Within r2SCAN, AlTiN in P3m1 is found to have a theoretical density of 4.01 g/cm³, an E_compound − E_competing phases of 105 meV/atom, an energy of cohesion of 5.66 eV per atom and a density of states at the Fermi level of 0.29 per eV per atom.
Within r2SCAN+rVV10, Al2FeNiS5 in C2/m, No. 12 is found to have a theoretical density of 3.61 g/cm³, an energy of cohesion of 4.50 eV per atom and a density of states at the Fermi level of 0.20 per eV per atom.
Within r2SCAN, MgCu4O3 in Pm, No. 6 is found to have a formation energy per atom of -1.05 eV per atom.
Within a learned potential, on a structure that the potential relaxed and DFT didn't, TaPtCu in Pnma is found to have an equilibrium volume V_0 from ML force field relaxation only (no DFT relaxation) of 14.75 Å³/atom, an energy of formation ΔE_f from a machine-learned interatomic potential at the geometry optimized with that potential rather than DFT of -0.398 eV per atom and an energy relative to competing phases from a machine-learning potential, on a geometry optimized with the potential but not with DFT of 46 meV/atom.
Within r2SCAN, HfPa2O7 (10-11) in R-3m, No. 166 is found to have a specific surface energy of 0.98 J/m².
Within r2SCAN+U, OsCuCa3O6 in R-3c, No. 167 is found to have a mean atomic volume of 12.3 Å³/atom.
Within the learned potential PET-MAD, at its own relaxed structure and not DFT's, CaC in Cmcm is found to have a MLIP-relaxed volume of 22.04 Å³/atom, a ML-potential energy of formation for structures optimised with the same potential of -0.178 eV per atom and a MLIP energy above competing phases (MLIP-relaxed structures) of 54 meV/atom.
Ti4ON4 (001) in I4/m, No. 87 was studied in r2SCAN, where its work function φ equals 3.50 eV.
Within derived from diffusion Monte Carlo on cohesion (with LDA's fixed nodes) and from the RPA on formation and cohesion (on r2SCAN's orbitals), cubic strontium fluoride in Fm-3m, No. 225 is found to have an amount by which the random phase approximation underestimates the cohesive energy of 0.19 eV per atom.
Within r2SCAN, SnY2BaSe6 in P-62m, No. 189 is found to have a formation energy per atom of -1.51 eV per atom.
When NaSbO3 (R-3) is measured, the volume is 12.92 Å³/atom (diffraction). Within r2SCAN, NaSbO3 (sodium antimonate) in C2/c, No. 15 is found to have a mean atomic volume of 13.8 Å³/atom.
GaCr2Ge in P4/mmm, No. 123 was studied in r2SCAN, where its magnetic moment equals 0.00 μB per atom.
Within a fit to the RPA's screening (on r2SCAN's bands), Mg3MoN4 in P2/c is found to have an inverse screening length μ of 1.40 Å⁻¹.
Within r2SCAN, Ir2CeBa4O12 in R-3m, No. 166 is found to have a shear elastic modulus of 51 GPa and a tensile modulus of 132 GPa.
Within r2SCAN+rVV10, FeAs (iron arsenide) in I4/mmm, No. 139 is found to have a magnetic moment of 0.00 μB per atom.
Within r2SCAN, Zn2MnHf in P21/m, No. 11 is found to have a largest atomic magnetic moment of 3.30 μB, a saturation magnetic polarisation J_s of 0.00 T and a magnitude of the spin polarisation of the Fermi-level density of states of 0.00 %.
CrHf2 in P4/nmm, No. 129 was studied in r2SCAN+rVV10, where its largest atomic magnetic moment equals 3.20 μB, its saturation magnetic polarisation J_s equals 0.00 T, its magnitude of the spin polarisation of the Fermi-level density of states equals 0.00 % and its energetic preference for ferromagnetism over the lowest-lying alternative ordering equals -453.2 meV per magnetic atom.
CoPN2 in Fdd2, No. 43 was studied in r2SCAN, where its formation energy per atom equals -0.19 eV per atom.
NiMn3 in P4/mmm, No. 123 was studied in r2SCAN (remark: the magnetic order is undecided), where its largest atomic magnetic moment equals 3.83 μB, its saturation magnetic polarisation J_s equals 1.02 T, its magnitude of the spin polarisation of the Fermi-level density of states equals 16 % and its energetic preference for ferromagnetism over the lowest-lying alternative ordering equals -137 meV per magnetic atom.
YMg2O6P in P-1, No. 2 was studied in r2SCAN+rVV10, where its mean atomic volume equals 11.2 Å³/atom.
Pd5NiTe in P4/mmm, No. 123 was studied in r2SCAN, where its largest atomic magnetic moment equals 1.39 μB, its saturation magnetic polarisation J_s equals 0.00 T, its magnitude of the spin polarisation of the Fermi-level density of states equals 18 % and its energetic preference for ferromagnetism over the lowest-lying alternative ordering equals -8 meV per magnetic atom.
Within r2SCAN, Mo2WC3 in P-62m, No. 189 is found to have a formation energy per atom of -0.16 eV per atom.
Within r2SCAN, MoV (111) in Pm-3m, No. 221 is found to have a work function φ of 4.09 eV.
Within r2SCAN, Mn3Te4 in Cmmm is found to have a B_0 of 42 GPa.